According to r2SCAN+D3(BJ), V substituting for Sn in SnZrS2Se2 (space group P3m1) (1 in 4) has a unit-cell edge length a of 3.718 Å, a c-axis lattice parameter of 11.95 Å, a ⟨d⟩ from the doped site to its 6 NNs of 2.495 Å and a ΔV<sub>atom</sub>/V<sub>atom</sub> of -2.058 %.

At the r²SCAN level, a substitutional germanium impurity at the indium site (GeIn) in corundum-type indium sesquioxide (doped with 25% germanium) shows a unit-cell edge length a of 5.445 Å, a c-axis lattice parameter of 14.41 Å, a ⟨d⟩ from the doped site to its 6 NNs of 1.971 Å and a ΔV<sub>atom</sub>/V<sub>atom</sub> of -3.877 %.

According to PBEsol, Al<sub>2</sub>AsSb (space group P3m1, no. 156) has a unit-cell edge length a of 4.179 Å and a c-axis lattice parameter of 6.883 Å.

According to r²SCAN, Au substituting for Hg in Pt3Hg (space group Pm-3m) (1 in 8) has a unit-cell edge length a of 4.031 Å, a ⟨d⟩ from the doped site to its 12 NNs of 2.833 Å and a ΔV<sub>atom</sub>/V<sub>atom</sub> of -0.512 %.

According to LDA, Ga<sub>5</sub>InP<sub>5</sub>Sb (space group P3m1, no. 156) has a unit-cell edge length a of 3.931 Å and a c-axis lattice parameter of 19.50 Å.

According to PBE, a substitutional germanium impurity at the arsenic site (GeAs) in AsGa<sub>4</sub>P<sub>3</sub> (space group P3m1, no. 156) (on 1 of 4 sublattice sites) has a unit-cell edge length a of 3.913 Å, a c-axis lattice parameter of 13.00 Å, a ⟨d⟩ from the doped site to its 4 NNs of 2.442 Å and a ΔV<sub>atom</sub>/V<sub>atom</sub> of 0.014 %.

At the PBE level, a substitutional phosphorus impurity at the nitrogen site (PN) (site 2 of 6) in Ga<sub>2</sub>InN<sub>3</sub> (space group P3m1, no. 156) (on 1 of 18 sublattice sites) shows a unit-cell edge length a of 3.375 Å, a c-axis lattice parameter of 16.57 Å, a ⟨d⟩ from the doped site to its 4 NNs of 2.284 Å and a ΔV<sub>atom</sub>/V<sub>atom</sub> of 3.426 %.

According to rev-vdW-DF2, Ge<sub>2</sub>InSbSe<sub>5</sub> (space group P3m1, no. 156) has a unit-cell edge length a of 3.986 Å and a c-axis lattice parameter of 16.37 Å.

According to PBE, a substitutional zinc impurity at the aluminum site (ZnAl) (site 1 of 3) in AlInN<sub>2</sub> (space group Cm, no. 8) (on 1 of 9 sublattice sites) has a unit-cell edge length a of 12.37 Å, a b-axis lattice constant of 3.346 Å, a c-axis lattice parameter of 7.988 Å, a ⟨d⟩ from the doped site to its 4 NNs of 2.075 Å and a ΔV<sub>atom</sub>/V<sub>atom</sub> of 0.917 %.

At the PBEsol level, a substitutional copper impurity at the zinc site (CuZn) (site 4 of 5) in MgO<sub>6</sub>Zn<sub>5</sub> (space group P3m1, no. 156) (on 1 of 15 sublattice sites) shows a unit-cell edge length a of 3.246 Å, a c-axis lattice parameter of 15.57 Å, a ⟨d⟩ from the doped site to its 4 NNs of 1.979 Å and a ΔV<sub>atom</sub>/V<sub>atom</sub> of -0.169 %.

At the PBEsol level, gray antimony (Sb) shows a unit-cell edge length a of 4.327 Å and a c-axis lattice parameter of 11.05 Å. In the lab, it shows a = 4.308, c = 11.274 Å.

According to r²SCAN, La<sub>3</sub>Si<sub>2</sub> (space group P4/mbm, no. 127) has a unit-cell edge length a of 7.937 Å and a c-axis lattice parameter of 4.482 Å. Measurements on it find a = 7.87, c = 4.5 Å.